Simulation summary

Within HSEsol, BaN2 (space group C2/c) (lattice fixed to that of RaN2) (remark: without LO-TO splitting) is found to have a highest phonon wavenumber at q = 0 (without LO–TO splitting) of 1685 cm-1.
Zr3STe5 (space group P3m1) was studied in HISS, where its computed E_g equals 0.00 eV.
FeCo3Sn8 (space group P422) was studied in BEEF-vdW, where its mean atomic volume equals 18.8 Å³/atom.
Within BEEF-vdW, CsSnFBr2 (space group P21/m) (P = 3 GPa) is found to have a mean atomic volume of 29.8 Å³/atom.
CaIn2Ga2 (space group P-3m1) was studied in DFT (r2SCAN), where its mean atomic volume equals 25.4 Å³/atom.
Within BKS (force field), alpha-cristobalite SiO2 (space group P41212) (+2% biaxial strain in the (100) plane) is found to have a mean atomic volume of 13.7 Å³/atom. In the lab, unstrained SiO2 (P41212) shows a volume of 14.27 Å³/atom (296 K, diffraction).
Ti6C (space group Cmmm) was studied in MACE-MPA-0 (machine-learned potential), where its heat of formation equals -0.19 eV per atom.
BeZn5S4Se2 (space group P3m1) was studied in hybrid DFT (HSE06) (remark: doubtful: it includes the strain energy of another functional's geometry), where its heat of formation equals -0.92 eV per atom.